Calculated properties

LDA gives Ru4Co2CuNiAl4 [C2/m] a DOS within ~0.4 eV of E_F of 0.994 states/eV per atom, a spin polarisation near the Fermi level of -12.18 % and a largest atomic spin magnetic moment of 0.750 μ_B.
LDA gives a neutral In interstitial in In6Al [C2/m] (35-atom cell) a DOS within ~0.4 eV of E_F of 0.438 states/eV per atom.
r2SCAN gives HfTiN2 [P4/mmm] a DOS within ~0.4 eV of E_F of 0.399 states/eV per atom.
GFN1-xTB (tight binding) gives the neutral Si vacancy (site 4 of 5) in ordered Si2.5Ge0.5C2 [Cm] (30-atom cell) a DOS within ~0.4 eV of E_F of 0.089 states/eV per atom.
r2SCAN gives Sr3CdIrO6 [R-3c] (remark: doubtful) a DOS within ~0.4 eV of E_F of 0.295 states/eV per atom and a spin polarisation near the Fermi level of -71.06 %.
PBEsol gives α-Pt2Si a DOS within ~0.4 eV of E_F of 0.270 states/eV per atom.
PBEsol predicts that LaYPt4Si4 [Cmmm] has a DOS within ~0.4 eV of E_F of 0.366 states/eV per atom.
r2SCAN predicts that a neutral Al-on-Ta antisite (site 1 of 3) in TiTa3Al2C2 [P3m1] (32-atom cell) has a DOS within ~0.4 eV of E_F of 0.316 states/eV per atom.
r2SCAN+SOC gives a Zn-for-Si substitution (next to 4 Co) in Co2NiSi6 [P-3m1] (1 in 24) a DOS within ~0.4 eV of E_F of 0.273 states/eV per atom.
r2SCAN predicts that Be6P2BiAs [Fmm2] has a DOS within ~0.4 eV of E_F of 0.044 states/eV per atom, a shear modulus (VRH average) of 59.98 GPa, a Young's modulus (Voigt–Reuss–Hill average) of 144.8 GPa, a highest phonon frequency at q = 0 for the cell used in the calculation of 584.1 cm⁻¹, a ν_VRH of 0.207 and a v_L (polycrystal) of 6.080 km/s.
GFN1-xTB (tight binding) gives As substituting for Ge in diamond-cubic Ge [Fd-3m] (1 in 32) a DOS within ~0.4 eV of E_F of 0.209 states/eV per atom.
PBE predicts that a Ga-for-Si substitution (12-fold site) in C49 TiSi2 [Cmcm] (25% Ga) has a DOS within ~0.4 eV of E_F of 0.343 states/eV per atom.
optB88-vdW predicts that orthorhombic PtSi has a DOS within ~0.4 eV of E_F of 0.246 states/eV per atom.
PBEsol predicts that a N-for-C substitution (next to 5 Al) in Al4Hf2C5 [C2/m] (1 in 15) has a DOS within ~0.4 eV of E_F of 0.089 states/eV per atom.
PBE gives SrPtAs [P63/mmc] (remark: doubtful) a DOS within ~0.4 eV of E_F of 0.498 states/eV per atom.
PBE gives a P-for-C substitution (next to 2 Mo and 4 W) in WMoC [P21212] (12.5% P) (remark: doubtful: the average over energy may be far from the value at the Fermi level itself, and can even change the other way) a DOS within ~0.4 eV of E_F of 0.562 states/eV per atom.
LDA predicts that a C-for-N substitution (site 1 of 5) in HfZr3TiN5 [R3m] (20% C) has a DOS within ~0.4 eV of E_F of 0.309 states/eV per atom.
PBE+D3(BJ) predicts that the neutral W vacancy in WZrS4 [P-6m2] (24-atom cell) (remark: doubtful) has a DOS within ~0.4 eV of E_F of 0.497 states/eV per atom.
vdW-DF-cx gives Nb substituting for Hf in C15 HfZn2 [Fd-3m] (1 in 8) a DOS within ~0.4 eV of E_F of 0.920 states/eV per atom.
r2SCAN+rVV10 gives a Cr-for-vanadium substitution in VCuO4 [Imma] (25% Cr) a DOS within ~0.4 eV of E_F of 0.251 states/eV per atom, a spin polarisation near the Fermi level of 30.64 %, a total magnetic moment per cell of 1.018 μ_B and a largest atomic spin magnetic moment of 0.330 μ_B.
When CaMnSi (P4/nmm) is measured, the ordered moment is 2.84 μB (powder, for Mn, neutron diffraction). RPBE gives CaMnSi [P4/nmm] a DOS within ~0.4 eV of E_F of 0.695 states/eV per atom, a spin polarisation near the Fermi level of -20.16 % and a largest atomic spin magnetic moment of 2.090 μ_B.
PBEsol predicts that an As-for-Si substitution (3-fold site) in ordered Si0.5Sn0.5 [Ama2] (1 in 16) has a DOS within ~0.4 eV of E_F of 0.406 states/eV per atom.
PBEsol predicts that the neutral Hf vacancy in Hf2TiN3 [I4/mmm] (30-atom cell) has a DOS within ~0.4 eV of E_F of 0.283 states/eV per atom.
r2SCAN predicts that Fe2NiAl3 [P-3m1] (remark: doubtful) has a DOS within ~0.4 eV of E_F of 0.406 states/eV per atom.